Volume, by material and method

K3Cr(O2)4 (I-42m). Calculations give 14.06 Å³/atom with PBEsol, 14.12 Å³/atom with r²SCAN+U, 14.54 Å³/atom with AM05, 14.98 Å³/atom with vdW-DF2, 14.56 Å³/atom with HSE06, 13.05 Å³/atom with LDA+U, 15.06 Å³/atom with PBE and 14.11 Å³/atom with r2SCAN. Experiment gives 14.14 Å³/atom (173 K, diffraction).

Ba6Ni25S27 (Pm-3m). Calculations give 17.35 Å³/atom with r2SCAN. In the lab it is 17.54 Å³/atom (diffraction).

ZnMoTeO6 (P21212). Calculations give 12.92 Å³/atom with r²SCAN+D3(BJ), 12.88 Å³/atom with PET-MAD-S 1.6+D3(BJ) (machine-learned potential), 13.16 Å³/atom with HSE06+D3, 13.69 Å³/atom with HSE06, 13.48 Å³/atom with rVV10, 13.22 Å³/atom with r2SCAN, 14.28 Å³/atom with PBE and 12.97 Å³/atom with r²SCAN+D4. Measurements give 13.16 Å³/atom (293 K, diffraction).

CeN (Fm-3m). Calculations give 16.13 Å³/atom with PBE, 16.23 Å³/atom with optB88-vdW, 17.57 Å³/atom with r²SCAN0, 15.52 Å³/atom with PBEsol, 16.04 Å³/atom with PET-OMATPES (a learned potential that was trained on r²SCAN), at its own relaxed structure and not DFT's, 17.47 Å³/atom with PBE0, 17.4 Å³/atom with HSE06 and 16.39 Å³/atom with r2SCAN. In the lab it is 15.73 Å³/atom (diffraction).